Computed values

As2NbNiSr (space group I-4m2) | r2SCAN | average DOS within approximately ±0.2 eV of the Fermi level 0.736 states/eV per atom
At2Cl2Cs2Pb (space group I4/mmm), at 3 GPa | HSE06 | calculated direct band gap 2.783 eV
ordered Hf0.5Ti0.5N (space group Pmma), cell parameters taken from HfMoN2 | PBEsol | dimensionless electron–phonon coupling λel-ph 0.501 | conduction-electron mean free path at 300 K 5.120 nm
PbSc2 (space group P63/mmc), cell parameters taken from Sc2Sn | PBEsol | lowest Γ-point phonon frequency excluding acoustic modes (imaginary reported as negative) 56.08 cm⁻¹
Li2NaO9 (space group Imm2) | PBEsol | average DOS within approximately ±0.4 eV of the Fermi level 0.252 states/eV per atom | shear modulus (VRH average) 18.37 GPa | E_Hill 47.42 GPa | Γ-point frequency of the computational cell's topmost phonon branch 1085 cm⁻¹ | mixing enthalpy with respect to Imm2 LiO3 and Imm2 NaO3 1.413 meV/atom | ν (Hill average) 0.291
GePd5Sb (space group P4/mmm) | MACE-MPA-0 (machine-learned potential) | bulk modulus B 135 GPa
AlF8In2Y (space group P-1) | r2SCAN (remark: doubtful: the cell and its end members may not have kept one structure) | mixing enthalpy with respect to C2/c AlInF4 and C2/c YInF4 -4.516 meV/atom
CsF6LiTi (space group P312) | PBEsol | ΔEf -3.28 eV/atom
As2CoHfSr (space group I-4m2) | vdW-DF2 | average DOS within approximately ±0.2 eV of the Fermi level 0.451 states/eV per atom | near-EF spin polarization -89.36 % | largest on-site spin moment 1.174 Bohr magnetons
ordered Zn0.5Cd0.5CN2 (space group R-3m), superlattice with a 2 + 2 repeat | PBEsol | V/N 11.8 A^3/atom
TaN (space group P-62m), -1.6% biaxial strain in the (0001) plane | r2SCAN+D3(BJ)+SOC | average DOS within approximately ±0.2 eV of the Fermi level 0.084 states/eV per atom | energy relative to the unstrained structure 13.40 meV/atom | mean in-plane stress (negative in compression) -12.14 GPa
Zr2Si (space group I4/mcm) | MS2 | average DOS within approximately ±0.2 eV of the Fermi level 0.499 states/eV per atom
L1₂-ordered AgPt3, -1.6% uniaxial strain parallel to [001] | rVV10 (remark: without LO-TO splitting) | top zone-centre optical mode 192 cm⁻¹
F6MnZn (space group R-3) | HSE06 | calculated energy band gap 4.86 eV
PbSiGe6 (space group I-4), +3% biaxial strain in the (001) plane | PBEsol | average DOS within approximately ±0.2 eV of the Fermi level 0.053 states/eV per atom | energy relative to the unstrained structure 13.46 meV/atom | mean in-plane stress (negative in compression) 2.795 GPa
Al2CuIr (space group Fm-3m) | PET-OMat-S (machine-learned potential) | bulk modulus B 168 GPa
TeTi (space group Pnma) | r2SCAN | V/N 21.6 A^3/atom [experimental value: TeTi (P63/mmc): volume 20.34 Å³/atom (diffraction)]
double perovskite AlO6Sr2Ta, +1.2% uniaxial strain parallel to [001] | HSE06 | lowest Γ-point phonon frequency excluding acoustic modes (imaginary reported as negative) 10.86 cm⁻¹
In2S3 (space group Imm2), +2% [100] uniaxial strain, lateral dimensions fixed | PBEsol (remark: doubtful) | static dielectric constant 13.1 [experimental value: In2S3 (β, I41/amd): static permittivity 13.5 (300 K, n-type)]
Ga3NP2 (space group I-4m2) | r2SCAN | lattice constant a 3.651 angstrom | unit cell dimension c 15.26 angstrom | crystal density 4.655 g/cm³ | mean distance to the closest neighbouring atom 2.192 angstrom | d_min(N–first shell) 2.076 angstrom | longest N–X distance (X = first-shell neighbor) 2.076 angstrom
BiVZr (space group I4/mmm), cell parameters taken from ZrVSb | PBEsol | lowest Γ-point phonon frequency excluding acoustic modes (imaginary reported as negative) 76.48 cm⁻¹
Mo3AlNi2 (space group P3m1) | r2SCAN+rVV10 | V/N 13.8 A^3/atom
Al2As2GaSb (space group Imm2), (010) in-plane biaxial strain of +3.6%, no out-of-plane cell relaxation | HSE06 | calculated direct band gap 1.332 eV
At3Y (space group Cmcm) | MGGAC | calculated energy band gap 1.97 eV
Ir2Mg3 (space group P-3m1) | HSE06 (remark: without LO-TO splitting) | top zone-centre optical mode 340 cm⁻¹
GeO8Zr3 (space group Pmmm) | BEEF-vdW (remark: without LO-TO splitting) | top zone-centre optical mode 797 cm⁻¹
HfP6Sc3Ta2 (space group C2/m) | HSEsol | average DOS within approximately ±0.4 eV of the Fermi level 0.273 states/eV per atom
C8PbSi7 (space group F-43m) | PET-OMAD-S (machine-learned potential) | bulk modulus B 195 GPa
GeS4Sr2 (space group P21/m) | PET-MAD-S 1.6 (machine-learned potential) | ΔEf -1.68 eV/atom
Sc2HfN (space group Immm), +2.4% biaxial strain in the (001) plane, other dimensions held | r2SCAN+SOC | calculated energy band gap 0.00 eV
La3LuP3Sb3Y2 (space group Cm) | HSE06 | ΔEf -1.58 eV/atom
ordered LaSb0.2P0.8 (space group Immm) | MACE-MPA-0 (machine-learned potential) | shear modulus (VRH average) 42.16 GPa | E_Hill 103.7 GPa | ν (Hill average) 0.229 | speed of sound (longitudinal, polycrystalline) 4.734 km s⁻¹ | polycrystalline transverse sound velocity 2.806 km s⁻¹ | Debye temperature derived from elastic moduli 300.6 K